Simulation summary

MnAu₄Al₂ (I4/mmm), neutral Mnᵢ defect, 28-atom simulation cell, with respect to the elemental phases / DFT (PBEsol) / formation energy: 0.1 eV
HfNi8 (I4/mmm), (100) surface, 7.6 Å film / r2SCAN meta-GGA / calculated band gap: 0.0 eV
silver gallium telluride (AgGaTe₂) (P4̄m2) / r2SCAN meta-GGA / volume: 31 Å³ per atom; vs lab value: AgGaTe2 (I-42d): volume 29.51 Å³/atom (diffraction)
tin arsenide (SnAs), atomically thin sheet / r²SCAN+SOC / calculated widest gap near the Fermi level: 1.411 eV / calculated gap between filled and empty levels: 1.411 eV
diplatinum silicide (Pt₂Si) (P31m) / AM05 / density of states within about 0.4 eV of the Fermi level: 0.195 states/eV per atom
rubidium pentafluoroantimonate (Rb₂SbF₅) (Cmcm) / r2SCAN meta-GGA / calculated smallest direct gap: 5.445 eV
MgLi₂SiS₄ (I4̄2m) / PET-OMat-S (machine-learned potential) / elastic constant C44: 23.75 GPa / Poisson's ratio (Hill average): 0.297 / longitudinal speed of sound in a polycrystal: 6.030 km/s / transverse speed of sound in a polycrystal: 3.239 km/s / elastic Debye temperature: 394.6 K
InGaPSb (Cm), neutral Ga vacancy (next to 3 P and 1 Sb), 36-atom cell, from the pure elements / DFT-LDA (remark: doubtful: it includes the strain energy of another functional's geometry) / formation energy: 3.2 eV
ordered Mg₀.₅Hg₀.₅Te (P3m1) / PET-MAD-S 1.6 (machine-learned potential) / volume: 35 Å³ per atom
Zr2TiSn (P4/mmm), Hf substituting for Zr, 1 in 16 / r2SCAN meta-GGA / substitution energy: 0.2 eV
MgLa2Sn9 (P4/mmm), neutral Mg-on-La antisite, 24-atom cell, from the pure elements / DFT (PBEsol) / formation energy: 2.3 eV
Na2AgSbCl6 (R3), Mg substituting for Ag, 1 in 4 / r2SCAN meta-GGA / substitution energy: -1.7 eV
(110)-oriented Sr₂AgBi surface (Fm3̄m), 14.0 Å thick film / HSE12s / calculated band gap: 0.0 eV
La₄Te₇ (Cmm2), Br_Te defect (5-fold site), site fraction 1/21 / rev-vdW-DF2 (remark: doubtful: it includes the strain energy of another functional's geometry) / substitution energy: -0.7 eV
K2NiF4-type dicalcium silicate (I4/mmm), K_Ca defect, site fraction 1/10 / r2SCAN meta-GGA / lattice constant a: 3.579 Å / lattice constant c: 11.79 Å / mean distance from the doped site to its 9 nearest neighbours: 2.586 Å / change in volume per atom: 1.476 %
Cr3Si-type Ti₃Pt, Be_Pt defect, site fraction 1/8 / r2SCAN meta-GGA / density of states within about 0.4 eV of the Fermi level: 1.150 states/eV per atom
La₂Pt₄CuSi₃ (C222) / r2SCAN meta-GGA / density of states within about 0.4 eV of the Fermi level: 0.485 states/eV per atom
UCo₂Si₂ (Fmmm), neutral Hᵢ defect, supercell of 30 atoms / DFT (PBEsol) / largest shift of a host atom: 0.071 Å
(100)-oriented MgAg₃ZnGa surface (P2₁/m), 22.2 Å thick film / r²SCAN-L / density of states within about 0.2 eV of the Fermi level: 0.303 states/eV per atom
Pd₅ZnSe (P4/mmm), S_Se defect, site fraction 1/4 / HSE06 hybrid DFT / density of states within about 0.4 eV of the Fermi level: 0.211 states/eV per atom
(112̄0)-oriented PdAuSnBi surface (P3m1), 4.3 Å thick film / DFT (PBEsol) / surface energy: 0.7 J/m²
(010)-oriented Ta₂W₄Mo surface (Cm), 9.0 Å thick film / HSE06 hybrid DFT / work function: 4.8 eV
CuAsF₅ (C2/c), atomically thin sheet, 2-layer / HSE06+D3 (remark: not the ground state) / cleavage energy: 0.3 J/m²
(010)-oriented SrFe₂ZrO₆ surface (Pmn2₁), 11.0 Å thick film / r2SCAN meta-GGA (remark: not the ground state; doubtful: the result may owe much to the strain of another method's geometry) / magnetic moment: 0.9 μB per atom